compound & symmetry & system & functional & remark & calculated minimum direct energy gap [eV] & expt. \\
\hline
In$_{2}$CS & R3m & (11-20) surface plane, slab thickness = 5.8 Å & PBE0 & - & 1.676 & - \\
SiSn & Ama2 & (100) surface, 8.4 Å film, hydrogen-capped & r2SCAN+rVV10 & - & 1.240 & - \\
Hg$_{2}$SSe & P3m1 & (11-20) surface plane, slab thickness = 8.5 Å & HSE06 hybrid DFT & - & 1.644 & - \\
AgInGe$_{2}$O$_{6}$ & R-3 & - & HSE06@PBE & - & 2.871 & - \\
α-cristobalite-like carbon dioxide & - & (0 0 1) surface plane, slab thickness = 9.9 Å & HSE03 & - & 7.522 & - \\
SnPtS$_{2}$Se$_{2}$ & C2/m & two-dimensional crystal, 2-layer & HSE06@PBE & - & 1.478 & - \\
InAlPAs & Pm & (010) surface, 6.1 Å film & GGA-PBEsol & - & 0.506 & - \\
HfZrSe$_{4}$ (hafnium zirconium selenide) & P2$_{1}$/m & two-dimensional crystal, 1-layer slab & HSE03 & - & 0.923 & - \\
rutile MgF2 & P42/mnm & (100) surface, 6.9 Å film & GGA-PBEsol & - & 6.551 & bulk MgF2 (P42/mnm): band gap 12.0 eV \\
shcherbinaite (vanadia) & - & (0 1 0) surface plane, slab thickness = 5.8 Å & r2SCAN meta-GGA & - & 2.084 & bulk V2O5 (Pmmn): smallest direct gap 2.3 eV (powder, diffuse reflectance) \\
cubic aluminium antimonide & - & (1 1 0) surface plane, slab thickness = 8.7 Å & GGA-PBEsol & - & 1.168 & bulk AlSb (zincblende, F-43m): smallest direct gap 2.3 eV (0 K, at zone centre) \\
Si3H & - & sheet, with Br for the outermost H & r2SCAN meta-GGA & - & 1.832 & - \\
BiYO$_{3}$ (bismuth yttrium oxide) & P3m1 & (11-20) surface plane, slab thickness = 3.8 Å & HSE06@PBE & - & 4.888 & BiYO3 (defective fluorite-type cubic, Fm-3m): smallest direct gap 3.6 eV (film, spectroscopic ellipsometry and optical transmission) \\
Sn$_{2}$S$_{3}$Se & Pm & two-dimensional crystal, 1-layer slab & DFT-LDA & - & 0.998 & - \\
HfO2 & P42/nmc & (100) surface, 3.6 Å film & HSE06@PBE & - & 5.726 & bulk HfO2 (monoclinic, P21/c): smallest direct gap 5.61 eV (powder, 300 K, diffuse reflectance) \\
BeO (beryllia) & P4$_{2}$/mnm & (0 0 1) surface plane, slab thickness = 6.7 Å & HSEsol & - & 6.851 & bulk BeO (wurtzite, P63mc): band gap 10.6 eV \\
HfSnO$_{4}$ (hafnium tin oxide) & P2$_{1}$/m & - & TPSS & - & 3.105 & - \\
Ga3Al2Sb5 & Imm2 & (100) surface, 6.5 Å film & r2SCAN meta-GGA & - & 0.480 & Al0.4Ga0.6Sb (alloy, F-43m): band gap 1.16 eV (300 K, cast ingot, p-type 8.6e17 to 2.8e18 cm-3, optical) \\
CaTa$_{2}$O$_{6}$ (calcium metatantalate) & P4$_{2}$/mnm & - & HSE06 hybrid DFT & - & 3.984 & - \\
BaLa$_{2}$ZrO$_{6}$ (barium lanthanum zirconium oxide) & P2$_{1}$/c & (0 0 1) surface plane, slab thickness = 6.0 Å & HSE06@PBE & - & 4.307 & - \\
SnSi2Ge3 & I-4m2 & - & GGA-PBE & - & 0.201 & - \\
Al$_{4}$GeO$_{8}$ & C2/m & - & HSE06@PBE & - & 5.595 & - \\
In$_{2}$CO & R3m & (11-20) surface plane, slab thickness = 9.2 Å & r2SCAN meta-GGA & doubtful: the gap is so narrow that the bands may be crossed or inverted & 0.067 & - \\
K2GeF6 & P-3m1 & (10-10) surface, 4.9 Å film & GGA-PBEsol & - & 5.931 & - \\
WMoSe4 & Pm & - & HSE06@PBE & - & 1.717 & WMoSe4 (alloy, P63/mmc): smallest direct gap 1.6 eV (80 K, reflectance) \\
MoSeTe & R3m & - & HSE06@PBE & - & 1.787 & - \\
In2SeS & P-3m1 & sheet, 2 layers & HSE06 hybrid DFT & - & 2.056 & - \\
BeZn$_{3}$S$_{3}$Se & P3m1 & - & HSE03 & - & 2.976 & - \\
In3AlGa2P3As3 & P31m & (10-10) surface, 18.5 Å film & GGA-PBE & - & 0.689 & - \\
HfSi$_{4}$C$_{5}$ & I-4 & (1 0 0) surface plane, slab thickness = 10.6 Å & MS2 & - & 0.331 & - \\
anticotunnite caesium selenide & - & (0 0 1) surface plane, slab thickness = 21.4 Å & GGA-PBEsol & - & 1.769 & - \\
BaCl$_{2}$ (barium dichloride) & P-62m & - & PBE0@PBE & - & 6.614 & - \\